First-principles data

crystal  space group  case  experiment  functional  result
L12 Pt3Cr  No. 221  under biaxial strain of +0.75% in the (001) plane  unstrained Pt3Cr (Pm-3m): ordered moment = 2.88 μB (for Cr, polarized neutron diffraction)  DFT (LDA)  density of states within about 0.2 eV of the Fermi level 1.167 states/eV per atom; mean Fermi velocity 3.006 10⁵ m/s; spin polarisation near the Fermi level 59.11 %; largest spin moment on one atom 2.667 μB; energy relative to the unstrained cell 1.909 meV/atom; mean in-plane stress, positive in tension 2.728 GPa
Ru2SrAs2  No. 139  -  -  PBEsol+DMFT  largest lasting moment of a d shell in the paramagnet 0.060 μB; largest instantaneous moment of a d shell 1.449 μB; mass enhancement of the quasiparticles 1.105